{"formula": "YPt₂B₂C", "sg": "I4/mmm, tetragonal", "xc": "DFT (r2SCAN)", "cell length a [angstrom]": 3.779, "unit-cell edge length c [angstrom]": 10.79, "measured": "a = 3.79, c = 10.71 Å"}
{"formula": "Sc₄C₃", "sg": "I-43d, cubic", "case": "substitutional As impurity at the Sc site, site fraction 1/16", "xc": "hybrid DFT (HSE06)", "cell length a [angstrom]": 7.206, "average of the 3 shortest interatomic distances from the doping site [angstrom]": 2.026, "lattice volume change on a per-atom basis [%]": -0.016}
{"formula": "W₂TiMoTe₈", "sg": "P3m1, trigonal", "xc": "r2SCAN+rVV10", "cell length a [angstrom]": 3.585, "unit-cell edge length c [angstrom]": 28.25}
{"formula": "K₂AgCuTe₂", "sg": "P-6m2, hexagonal", "case": "substitutional Sr impurity at the K site, site fraction 1/8", "xc": "DFT (r2SCAN)", "cell length a [angstrom]": 4.670, "unit-cell edge length c [angstrom]": 9.555, "average of the 12 shortest interatomic distances from the doping site [angstrom]": 3.532, "lattice volume change on a per-atom basis [%]": -1.179}
{"formula": "YAlN2", "sg": "P-4m2", "case": "Cd substituting for Al, 1 in 8", "xc": "DFT (r2SCAN)", "cell length a [angstrom]": 3.459, "unit-cell edge length c [angstrom]": 4.793, "average of the 4 shortest interatomic distances from the doping site [angstrom]": 2.340, "lattice volume change on a per-atom basis [%]": 2.408}
{"formula": "Cu₃AlS₄", "sg": "I-42m, tetragonal", "case": "substitutional Te impurity at the S site, site fraction 1/16", "xc": "DFT (r2SCAN)", "cell length a [angstrom]": 5.252, "unit-cell edge length c [angstrom]": 10.63, "average of the 4 shortest interatomic distances from the doping site [angstrom]": 2.555, "lattice volume change on a per-atom basis [%]": 2.360}
{"formula": "CuCr₂Te₄", "sg": "I4₁/amd, tetragonal", "case": "substitutional Bi impurity at the Cu site, site fraction 1/4", "xc": "DFT (r2SCAN)", "cell length a [angstrom]": 8.086, "unit-cell edge length c [angstrom]": 11.44, "average of the 4 shortest interatomic distances from the doping site [angstrom]": 2.923, "lattice volume change on a per-atom basis [%]": 6.303}
{"formula": "CoIn", "sg": "P6/mmm", "case": "Zn substituting for In (site 2 of 2), 1 in 18", "xc": "DFT-PBEsol", "cell length a [angstrom]": 5.154, "unit-cell edge length c [angstrom]": 4.327, "average of the 6 shortest interatomic distances from the doping site [angstrom]": 2.571, "lattice volume change on a per-atom basis [%]": -0.901}
{"formula": "ordered YSc₀.₅Al₀.₅N₂", "sg": "I-4, tetragonal", "xc": "DFT (r2SCAN)", "cell length a [angstrom]": 5.002, "unit-cell edge length c [angstrom]": 9.607}
{"formula": "Pt₇Cu", "sg": "Fm-3m, cubic", "case": "substitutional Fe impurity at the Cu site, site fraction 1/4", "xc": "DFT (r2SCAN)", "cell length a [angstrom]": 7.812, "average of the 12 shortest interatomic distances from the doping site [angstrom]": 2.756, "lattice volume change on a per-atom basis [%]": 0.232}
{"formula": "CuCr2S4", "sg": "Fd-3m", "case": "Li substituting for Cu, 1 in 4", "xc": "DFT-PBEsol", "cell length a [angstrom]": 9.720, "average of the 4 shortest interatomic distances from the doping site [angstrom]": 2.290, "lattice volume change on a per-atom basis [%]": 1.075}
{"formula": "MgTi", "sg": "P4/nmm, tetragonal", "xc": "DFT (r2SCAN)", "cell length a [angstrom]": 2.882, "unit-cell edge length c [angstrom]": 9.368}
{"formula": "ScTaGa", "sg": "P4/nmm, tetragonal", "case": "substitutional Si impurity at the Ga site, site fraction 1/8", "xc": "DFT (r2SCAN)", "cell length a [angstrom]": 3.928, "unit-cell edge length c [angstrom]": 7.485, "average of the 9 shortest interatomic distances from the doping site [angstrom]": 2.806, "lattice volume change on a per-atom basis [%]": -0.429}
{"formula": "W₄Ru₃Co", "sg": "Fmmm, orthorhombic", "xc": "DFT (r2SCAN)", "cell length a [angstrom]": 5.501, "b lattice parameter [angstrom]": 5.509, "unit-cell edge length c [angstrom]": 15.14, "crystallographic density Dx [g/cm^3]": 15.89, "⟨dNN⟩ [angstrom]": 2.700, "average distance from Co to its 12 nearest neighbors [angstrom]": 2.708}
{"formula": "NaCrSe₂", "sg": "R3m, rhombohedral", "case": "substitutional Cl impurity at the Se site (site 2 of 2), site fraction 1/14", "xc": "DFT (r2SCAN)", "cell length a [angstrom]": 3.757, "unit-cell edge length c [angstrom]": 20.68, "average of the 3 shortest interatomic distances from the doping site [angstrom]": 2.727, "lattice volume change on a per-atom basis [%]": 0.406}
{"formula": "powellite (CaMoO₄)", "case": "substitutional P impurity at the O site, site fraction 1/16", "xc": "hybrid DFT (HSE06)", "cell length a [angstrom]": 5.365, "unit-cell edge length c [angstrom]": 11.82, "mean shortest interatomic distance from the doping site [angstrom]": 2.231, "lattice volume change on a per-atom basis [%]": 7.949}